PBE+U predicts that rhombohedral Mn₃AgO₄ (R3̄c) has a lattice constant a of 7.412 Å and a lattice constant c of 12.06 Å. DFT-PBEsol predicts that orthorhombic ordered W₀.₇₅Mo₀.₂₅Se₂ (Pmm2) (+4.5% equibiaxial strain in (010)) has a computed band gap of 0.5 eV. DFT-PBEsol predicts that MnFeNi6 (P4/mmm) has an energy of formation of -0.1 eV per atom. TPSS predicts that hexagonal MgInNH₂ (P6̄m2) (remark: doubtful: it includes the strain energy of another functional's geometry) has an energy of formation of 0.5 eV per atom. PET-OMat-S+D3(BJ) (machine-learned potential) predicts that trigonal ordered In₀.₇₅Ga₀.₂₅Se₀.₇₅S₀.₂₅ (P3m1) has an energy of formation of -0.5 eV per atom. DFT-PBEsol predicts that MnRuPd2 (Pmmm) (remark: not the ground state) has a net moment of 0.9 μB per atom. PET-OMAD-S (machine-learned potential) gives orthorhombic Ta₂O₅ (tantala) (Pmmn) (+1.5% axial strain in the [010] direction) (remark: doubtful) an energy relative to the unstrained cell of 2.338 meV/atom and a uniaxial stress, positive in tension of 3.672 GPa. vdW-DF-C09 gives Sc2Se3 (R-3m) a mean electron mass of 0.57 electron masses. DFT-PBEsol gives CaZn3O4 (R3m) a hole mass (harmonic mean over directions) of 0.998 m_e. PBE0@PBE predicts that Zn2SnSiO6 (R3) (+1.12% shear strain between [0001] and [1-100]) has a computed smallest direct gap of 4.363 eV. DFT (LDA) gives trigonal CuGaS₂ (copper gallium sulfide) (P3m1) (-3% equibiaxial strain in (0001)) (remark: doubtful) a density of states within about 0.2 eV of the Fermi level of 0.083 states/eV per atom. optB88-vdW gives orthorhombic ordered PbS₀.₁₂₅Se₀.₈₇₅ (Amm2) (remark: doubtful: it includes the strain energy of another functional's geometry) an energy of formation of -0.6 eV per atom. WC predicts that orthorhombic CoWP (Pnma) (+1.5% equibiaxial strain in (001)) has a volume of 12 Å³ per atom. DFT-PBEsol predicts that orthorhombic LiMnO₂ (lithium manganese(III) oxide) (Fddd) has a volume of 9 Å³ per atom. In experiments on LiMnO2 (Pmmn), the volume is 9.24 Å³/atom (diffraction). HSE06@PBE predicts that tetragonal CdGa₂O₄ (cadmium gallate) (I4̄) has a computed smallest direct gap of 3.438 eV. Experiment gives CdGa2O4 (Fd-3m) a band gap of 3.5 eV (powder, diffuse reflectance). PET-OMat-S+D3(BJ) (machine-learned potential) gives rhombohedral Na₂Sb₄O₁₁ (R3̄c) (+2% equibiaxial strain in (101̄0)) an energy relative to the unstrained cell of 6.591 meV/atom and a mean in-plane stress, positive in tension of 4.307 GPa.